| compound | space group | case | measured | theory | V/N [Å³ per atom] |
|---|---|---|---|---|---|
| Mg₇BeSe₈ | P3m1, no. 156 | - | - | r²SCAN | 25 |
| La2ScInO6 | R-3 | - | - | GGA-PBEsol | 13 |
| 1T-titanium(IV) selenide | - | uniaxial strain ε = -1.2% along [11̄00] | unstrained TiSe2 (P-3m1): volume 21.80 Å³/atom (diffraction) | rVV10 | 22 |
| CsBiSeTe | R3m, no. 160 | - | - | HSEsol | 36 |